## HfNI (R3̄m, rhombohedral)
HSE06 hybrid DFT results
computed band gap: 1.76 eV

## PtTe₂ (Pbca, orthorhombic)
r2SCAN+D4 results
computed band gap: 0.83 eV
lab value: PtTe2 (layered 1T, P-3m1): band gap 0.5 eV (monolayer, scanning tunneling spectroscopy)

## Na₂HfS₃ (C2/m, monoclinic)
HSE06 hybrid DFT results
computed band gap: 3.02 eV

## Y₂CF₂ (P3̄m1, trigonal)
r2SCAN meta-GGA results
computed band gap: 1.45 eV

## K2CdSiO4 (I-4)
HSE06 hybrid DFT results
computed band gap: 4.40 eV

## Bi₂MgTiO₆ (R3, rhombohedral)
r2SCAN meta-GGA results
computed band gap: 3.14 eV

## BaPbO2 (Pbcm)
HSE06 hybrid DFT results
computed band gap: 3.16 eV

## BaCaSi (P4/nmm, tetragonal)
DFT (PBE) results
computed band gap: 0.00 eV

## ScPS (Cmce)
r2SCAN meta-GGA results
computed band gap: 0.00 eV

## NaYCdF6 (P3)
HSE06 hybrid DFT results
computed band gap: 7.55 eV

## RbVO₂(OH)₂ (Fdd2, orthorhombic)
DD-r2SCANH with spin-orbit coupling results
computed band gap: 7.92 eV

## LiAlGeSe₄ (I222, orthorhombic)
DD-RSH-CAM with spin-orbit coupling results
computed band gap: 3.07 eV

## KAs₂F₇ (P2₁/c, monoclinic)
GW (G0W0 from r2SCAN) results
computed band gap: 8.62 eV

## RaBaO₂ (P4/mmm, tetragonal)
HSE06 hybrid DFT results
computed band gap: 3.06 eV

## ZrCuAl2 (P4/mmm)
r2SCAN meta-GGA results
computed band gap: 0.00 eV

## ThPd2Ge2 (I4/mmm)
r2SCAN meta-GGA results
computed band gap: 0.00 eV

## ZrPtAu (Pnma, orthorhombic)
r2SCAN meta-GGA results
computed band gap: 0.00 eV

## LiCuIn₂Se₄ (I4̄, tetragonal)
r2SCAN+rVV10 results
computed band gap: 0.83 eV
lab value: LiCuIn2Se4 (alloy, I-42d): band gap 1.5 eV

## RbAl(SeO₃)₂ (R3̄m, rhombohedral)
r2SCAN meta-GGA results
computed band gap: 5.03 eV

## AcAgTe2 (P-421m)
HSE06 hybrid DFT results
computed band gap: 1.82 eV

## NiThN2 (P4/mmm)
r2SCAN meta-GGA results
computed band gap: 0.00 eV

## Nd₄O₄Se₃ (Amm2, orthorhombic)
r2SCAN meta-GGA results
remark: 4f levels left out
computed band gap: 1.73 eV
lab value: band gap 1.87 eV (diffuse reflectance)

## Rb₂Pd₃S₄ (Fmmm, orthorhombic)
HSE06 hybrid DFT results
computed band gap: 2.19 eV

## LiSr₂CuO₄ (I4/mmm, tetragonal)
HSE06 hybrid DFT results
computed band gap: 1.99 eV

## RePt₃ (P6₃/mmc, hexagonal)
r2SCAN meta-GGA results
computed band gap: 0.00 eV

## Lu₅ScGa₁₀O₂₄ (C2, monoclinic)
HSE06 hybrid DFT results
computed band gap: 4.69 eV

## BaTh₂Au₃Si₃ (P6̄m2, hexagonal)
DFT (PBE) results
computed band gap: 0.00 eV

## cubic Cs₂TlAgCl₆
HSE06 hybrid DFT results
computed band gap: 0.66 eV
lab value: band gap 1.96 eV (double perovskite, direct, parity-forbidden transition)

## CsCaRh₄Ge₄ (P4/mmm, tetragonal)
r2SCAN meta-GGA results
computed band gap: 0.00 eV

## full-Heusler Pd₂MnSn
r2SCAN meta-GGA results
computed band gap: 0.00 eV

## NbMoO₅Cl (Pm, monoclinic)
HSE06 hybrid DFT results
computed band gap: 3.17 eV

## BOF (Pmn2₁, orthorhombic)
DD-r2SCANH results
computed band gap: 14.50 eV